First-principles data

Ti2VRh5 (Pbam, no. 55) | DFT (r2SCAN) | ΔH_f -0.71 eV/atom
Pd4GeAs (Pnma) | DFT (r2SCAN) | density ρ 10.34 g/cc | signed distance to the hull of all other phases (positive above) 0 meV per atom | cohesion energy 4.32 eV/atom | density of states at the Fermi energy 0.33 per eV per atom
Ti20Ta4C12N (P-3m1, no. 164) | DFT (r2SCAN) | computed band-gap energy 0.00 eV
C4O2S4 (P21/c), start: r²SCAN | G0W0@r2SCAN | minimum direct G0W0 band gap (r2SCAN starting point) 4.57 eV | E_g,dir − E_g (G0W0 on r2SCAN) 0.02 eV
Sc5Rh2Al4 (Pbam, no. 55), (130)-oriented surface | DFT (r2SCAN) | surface energy γ 1.71 J/m2
westerveldite (FeAs) | DFT (r2SCAN) | K_0 95 GPa; vs experiment: bulk modulus = 113.5 GPa (orthorhombic MnP-type, powder, 300 K, x-ray diffraction in diamond anvil cell)
LaPtAl (Pnma, no. 62) | DFT (r2SCAN) | K_0 98 GPa
Al16Ti7NbO40 (Fmm2, no. 42) | r2SCANh (remark: the magnetic order is undecided) | magnetic moment per atom 0.02 μB per atom
Ta5Te2 (I4/mmm, no. 139) | r2SCAN+rVV10 | V/N 21.2 Å³/atom
Zr2PSe2 (R-3m) | r2SCAN+rVV10 | computed band-gap energy 0.00 eV
Ba2YBiO6 (R-3, no. 148), (01-12)-oriented surface, on: anion | DFT (r2SCAN) | energy of adsorption E_ad of H bound to an anion -1.49 eV
Zr3Co4Ge4 (Immm, no. 71), (121)-oriented surface | DFT (r2SCAN) | H2 adsorption energy ΔE_ads in the molecular state from r2SCAN -0.46 eV
cinnabar (HgS) (P3221) | r2SCAN+rVV10 | ΔH_f -0.24 eV/atom; vs experiment: formation enthalpy = -58.2 kJ/mol (298 K, red form)
BaLa8CoSi6O26 (P3, no. 143) | DFT (r2SCAN) | density ρ 5.42 g/cc | signed distance to the hull of all other phases (positive above) 18 meV per atom | cohesion energy 6.75 eV/atom
Na2ZnGe2S6 (Cc, no. 9) | DFT (r2SCAN) | shear modulus μ 15 GPa | elastic modulus 37 GPa
PdHf6Mo11O48 (Cm, no. 8) | r2SCAN+rVV10 | shear modulus μ 23 GPa | elastic modulus 57 GPa
Y2CuSb4 (P-4m2, no. 115) | DFT (r2SCAN) (remark: with most of the surface rearranged) | average surface energy γ_avg of the Wulff particle 0.77 J/m2 | percentage of total facet area from the dominant form in the equilibrium morphology 29 % | Wulff shape flatness 1.085 | elongation of the equilibrium morphology 1 | Wulff shape sphericity Ψ 0.96 | formation energy of a 5-nanometer particle -0.638 eV/atom
Pd3SnP16F48 (R3m, no. 160) | hybrid DFT (HSE06) | computed band-gap energy 1.64 eV
Cu16Mg7MnSn8Te32 (I-42m, no. 121) | r2SCAN+rVV10 (remark: the magnetic order is undecided) | magnetic moment per atom 0.08 μB per atom
Sr3CdS4 (P-43m), (210) surface | DFT (r2SCAN) | surface energy γ 0.52 J/m2
ZnBe2S3 (Cmc2_1, no. 36) | hybrid DFT (HSE06) | computed E_g (direct) 4.90 eV
Cr3Si-type Zr3Hg | r2SCAN+rVV10 | ΔH_f -0.24 eV/atom
Ba3HfTa4O15 (Pc, no. 7) | r2SCAN+rVV10 | density ρ 8.05 g/cc | signed distance to the hull of all other phases (positive above) 7 meV per atom | cohesion energy 7.30 eV/atom
SrLaMgTaO6 (Pc, no. 7) | hybrid DFT (HSE06) | computed E_g (direct) 5.82 eV | computed band gap with SOC 5.77 eV
TiSiO3 (C2/m, no. 12) | r2SCAN+U+rVV10 | V/N 12.2 Å³/atom
antiperovskite Sc3AlN | DFT (r2SCAN) | lowest antisite pair formation energy 4.80 eV
rhombohedral Bi2Te3 (R-3m) | hybrid DFT (HSE06) | computed band-gap energy 0.90 eV; vs experiment: band gap = 0.13 eV (trigonal)
LaFeSi (P4/nmm, no. 129) | DFT (r2SCAN) | largest local moment 2.42 μB | magnetic polarization J 0.00 T | magnitude of the spin polarization at the Fermi level 0.00 % | energetic preference for ferromagnetism over the lowest-lying alternative ordering -154 meV per magnetic atom
PrPdZn (P-62m, no. 189) | DFT (r2SCAN) | ΔH_f -0.69 eV/atom
LaPdSn (P6_3/mmc, no. 194) | DFT (r2SCAN) | density ρ 7.79 g/cc | signed distance to the hull of all other phases (positive above) 67 meV per atom | cohesion energy 4.68 eV/atom | density of states at the Fermi energy 0.83 per eV per atom
Ba2TaO5 (Pnma) | DFT (r2SCAN) (remark: the magnetic order is undecided) | largest local moment 0.59 μB | magnetic polarization J 0.09 T | energetic preference for ferromagnetism over the lowest-lying alternative ordering 0.0 meV per magnetic atom
Ce2Ni2Zn (Immm, no. 71) | r2SCAN+rVV10 | V/N 18.2 Å³/atom